Computed values

ordered Si0.5Ge0.5 [P3m1, trigonal], at 1 GPa / Tersoff (force field) (remark: without LO-TO splitting) / highest zone-center phonon frequency 523 cm-1; vs measured: Si0.5Ge0.5 (diamond-type random alloy, Fd-3m): highest zone-centre phonon = 490 cm⁻¹ (film, 300 K, Raman scattering)
ordered Sn0.125Si0.875 [Pm, monoclinic], -0.75% biaxial strain in the (100) plane / GFN1-xTB (tight binding) (remark: without LO-TO splitting) / highest zone-center phonon frequency 474 cm-1
zinc-blende AlP [F-43m], +3.38% shear strain between [110] and [001] / r2SCAN (remark: without LO-TO splitting) / highest zone-center phonon frequency 444 cm-1; vs measured: unstrained AlP (zincblende, F-43m): zone-centre TO phonon = 54.5 meV
cubic TiBaO3 [Pm-3m, cubic], -3% biaxial strain in the (001) plane / rigid-ion Morse (force field) (remark: without LO-TO splitting) / highest zone-center phonon frequency 687 cm-1; vs measured: unstrained TiBaO3 (P4mm): highest zone-centre phonon = 515 cm⁻¹ (single crystal, Raman)
Al5Nb [P6_322, hexagonal] / PBE (remark: without LO-TO splitting) / highest zone-center phonon frequency 358 cm-1
CuCoAl2 [P4/mmm, tetragonal], +1.6% uniaxial strain along [110] / PBEsol (remark: without LO-TO splitting) / highest zone-center phonon frequency 368 cm-1
Zr2CN [P4/mmm], +2.25% uniaxial strain along [100], other dimensions held / PET-MAD-S 1.6 (machine-learned potential) (remark: without LO-TO splitting) / highest zone-center phonon frequency 480 cm-1
WSSe [P-3m1, trigonal], +2.4% uniaxial strain along [1-100] / optB88-vdW (remark: without LO-TO splitting) / highest zone-center phonon frequency 402 cm-1; vs measured: WSSe (P3m1): highest zone-centre phonon = 422 cm⁻¹ (film, 1 layer, 10 K, Raman)
ordered Mg0.5Zn0.5O [P-4m2, tetragonal], +2.4% biaxial strain in the (100) plane, other dimensions held / LDA (remark: doubtful; without LO-TO splitting) / highest zone-center phonon frequency 514 cm-1
AlWN2 [P3m1, trigonal] / MACE-MPA-0 (machine-learned potential) (remark: without LO-TO splitting) / highest zone-center phonon frequency 655 cm-1
ordered Ga0.25Al0.75N [P-43m, cubic], +1.8% shear strain between [001] and [110] / PBEsol (remark: without LO-TO splitting) / highest zone-center phonon frequency 704 cm-1
ordered Cd0.5Zn0.5S [R3m, rhombohedral] / WC (remark: without LO-TO splitting) / highest zone-center phonon frequency 328 cm-1
ordered In0.5Ga0.5N [P3m1, trigonal] / vdW-DF-C09 (remark: without LO-TO splitting) / highest zone-center phonon frequency 637 cm-1
Al3Ag [P4/mmm, tetragonal], on the lattice of CuAl3 / PBE (remark: without LO-TO splitting) / highest zone-center phonon frequency 348 cm-1
hexagonal WC, -1% biaxial strain in the (0001) plane / PBE (remark: without LO-TO splitting) / highest zone-center phonon frequency 615 cm-1
AlGa2BN4 [Pmm2, orthorhombic] / MACE-MPA-0+D3(BJ) (machine-learned potential) (remark: without LO-TO splitting) / highest zone-center phonon frequency 1050 cm-1
CrWO6 [P42_12, tetragonal] / PET-MAD-S 1.6 (machine-learned potential) (remark: without LO-TO splitting) / highest zone-center phonon frequency 1078 cm-1
ZrTiGe2 [P4/mmm] / PET-OMAD-S (machine-learned potential) (remark: without LO-TO splitting) / highest zone-center phonon frequency 283 cm-1
PtAg4 [Immm] / EAM (force field) (remark: without LO-TO splitting) / highest zone-center phonon frequency 182 cm-1
ordered W0.5Mo0.5 [Cmmm, orthorhombic], +0.8% biaxial strain in the (100) plane / EAM (force field) (remark: without LO-TO splitting) / highest zone-center phonon frequency 261 cm-1
IrPtAu2 [P-6m2] / MACE-MPA-0 (machine-learned potential) (remark: without LO-TO splitting) / highest zone-center phonon frequency 131 cm-1
Ni2PCl [P-4m2, tetragonal] / PBE (remark: without LO-TO splitting) / highest zone-center phonon frequency 471 cm-1
orthorhombic CaCl2 [Pnnm], +2% biaxial strain in the (100) plane, other dimensions held / PBEsol (remark: without LO-TO splitting) / highest zone-center phonon frequency 234 cm-1
ordered In0.25Ga0.75P [R3m, rhombohedral] / PBEsol (remark: without LO-TO splitting) / highest zone-center phonon frequency 378 cm-1
rutile SnO2 [P4_2/mnm, tetragonal], +2% biaxial strain in the (110) plane, other dimensions held / AM05 (remark: without LO-TO splitting) / highest zone-center phonon frequency 701 cm-1; vs measured: unstrained SnO2 (rutile, P42/mnm): highest zone-centre phonon = 777 cm⁻¹ (single crystal, B2g mode)
Cu3Au-type MnNi3 / PBEsol (remark: without LO-TO splitting) / highest zone-center phonon frequency 299 cm-1
BiInCs2F6 [Fm-3m, cubic] / PET-OMAD-S (machine-learned potential) (remark: without LO-TO splitting) / highest zone-center phonon frequency 422 cm-1
ordered Si0.5Sn0.5 [Pmma, orthorhombic], -2.4% biaxial strain in the (100) plane / PET-MAD-S 1.6 (machine-learned potential) (remark: without LO-TO splitting) / highest zone-center phonon frequency 425 cm-1
SnCdO2, sheet / LDA (remark: without LO-TO splitting) / highest zone-center phonon frequency 554 cm-1
Zn2CdSeTe2 [Cm, monoclinic], on the lattice of CdZn2STe2 / MACE-MPA-0 (machine-learned potential) (remark: without LO-TO splitting) / highest zone-center phonon frequency 211 cm-1
ordered InSb0.25As0.75 [P-43m, cubic], +2% biaxial strain in the (001) plane / MACE-MPA-0 (machine-learned potential) (remark: without LO-TO splitting) / highest zone-center phonon frequency 195 cm-1
Ti2SnPbO6 [P4/mmm, tetragonal], on the lattice of PbSnZr2O6 / MACE-MPA-0 (machine-learned potential) (remark: without LO-TO splitting) / highest zone-center phonon frequency 449 cm-1